Simulation summary

HSE06@PBE gives ZnSnSe2 (zinc tin selenide) (P-6m2) a calculated band gap E_g of 0.91 eV.

TPSS gives Hf3ZrO8 (P-4m2) a calculated band gap E_g of 4.49 eV.

PBE+D3(BJ) gives SnGeS2Te2 (Pm) (at 3 GPa) a calculated band gap E_g of 0.00 eV.

r²SCAN predicts that Ti2SiGe (P2/m) (+3% biaxial strain in the (001) plane) has a calculated band gap E_g of 0.00 eV.

HSE06@PBE gives Al8S3Se3Te2 (Cm) a calculated band gap E_g of 1.82 eV.

WC predicts that MgLaYO4 (magnesium lanthanum yttrium oxide) (I4mm) has a calculated band gap E_g of 2.70 eV.

mBJ gives Sr2ZrTiO6 (strontium zirconium titanium oxide) (I4/m) (-2.25% uniaxial strain along [110]) a calculated band gap E_g of 3.64 eV.

GGA-PBEsol predicts that NbTaV2Si4 (niobium tantalum vanadium silicide) (Pmmm) (at 8 GPa) has a calculated band gap E_g of 0.00 eV.

B3PW91 gives BaC2 (barium dicarbide) (I4/mmm) (on the lattice of SrC2) a calculated band gap E_g of 2.30 eV.

GGA-PBEsol predicts that Rb2SiF6 (Fm-3m) (+1% uniaxial strain along [111]) has a calculated band gap E_g of 7.28 eV.

GGA-PBE predicts that tetragonal spinel lithium zinc niobate (-0.5% biaxial strain in the (100) plane) has a calculated band gap E_g of 2.95 eV.

revPBE gives CN4Ta2W3 (Amm2) a calculated band gap E_g of 0.00 eV.

PBE+D3 predicts that Ga2Se2Te (R-3m) has a calculated band gap E_g of 0.00 eV.

PBE0@PBE predicts that 10H-carborundum (P3m1) (+2% uniaxial strain along [1-100], other dimensions held) has a calculated band gap E_g of 3.47 eV. In the lab, unstrained SiC (4H, P63mc) shows a band gap of 3.26 eV (indirect).

r²SCAN gives LaTi2BiO6 (R32) (+1.6% biaxial strain in the (0001) plane) a calculated band gap E_g of 0.00 eV.

PBE0@PBE predicts that ordered MoS1.5Se0.5 (P3m1) (-2% uniaxial strain along [0001]) has a calculated band gap E_g of 1.68 eV. When MoS1.5Se0.5 (alloy, P63/mmc) is measured, the optical gap is 1.79 eV (1 layer, photoluminescence).

GGA-PBE predicts that the Sc-Ni-In compound Sc2Ni2In (P4/mbm) has a calculated band gap E_g of 0.00 eV.

DFT-LDA predicts that PbO (P4/nmm) (on the lattice of SnO) has a calculated band gap E_g of 0.33 eV. In experiments on PbO (P4/nmm), the band gap is 1.94 eV (an indirect gap, at 300 K, by optical absorption, on a single crystal).

HSE gives 4H-germanium (P63/mmc) (+2.4% biaxial strain in the (0001) plane) a calculated band gap E_g of 0.00 eV.

GGA-PBE gives MgCdCu4Si2Se8 (Pm) (+1% biaxial strain in the (001) plane) a calculated band gap E_g of 0.69 eV.

HSE06@PBE gives GaAl2P3 (gallium aluminum phosphide) (P3m1) a calculated band gap E_g of 2.26 eV.

HSEsol gives AlBN2 (P3m1) (-3% uniaxial strain along [11-20], other dimensions held) a calculated band gap E_g of 5.08 eV.

vdW-DF-cx gives AsBrMg2 (R3m) (at 8 GPa) a calculated band gap E_g of 0.39 eV.

HSE06@PBE predicts that LiPSe2 (Cc) (+2.4% biaxial strain in the (100) plane, other dimensions held) has a calculated band gap E_g of 1.84 eV.